DFT results

Ca2Ta2O7 (Fd-3m) | r²SCAN | volume 12.9 Å³ per atom [expt.: volume = 12.67 Å³/atom (diffraction)]
Ru5Si (P-62m) | r²SCAN | volume 13.3 Å³ per atom
Al2CuAgO4 (P-6m2, #187) | HSE | volume 10.5 Å³ per atom
Re3WON7H4 (Pm, #6) | r2SCAN+rVV10 | volume 9.0 Å³ per atom
NaCr4Rh(CO)20(C2HNF2)3(CN)F2 (P1, #1) | r2SCAN+rVV10 | volume 13.0 Å³ per atom
Cd4Hg6GdLiTe4Se8 (P1, #1) | r2SCAN+rVV10 | volume 30.7 Å³ per atom
NdMo6Sb2Te6 (R-3) | r²SCAN | volume 25.0 Å³ per atom
SiP2O7 (P63/m, #176) | r²SCAN | volume 11.6 Å³ per atom [expt.: SiP2O7 (P21/c): volume = 11.01 Å³/atom (diffraction)]
orthorhombic WSnO4 | r2SCAN+rVV10 | volume 13.5 Å³ per atom [expt.: volume = 13.65 Å³/atom (diffraction)]
KH2S3 (P1, #1) | r2SCAN+rVV10 | volume 20.4 Å³ per atom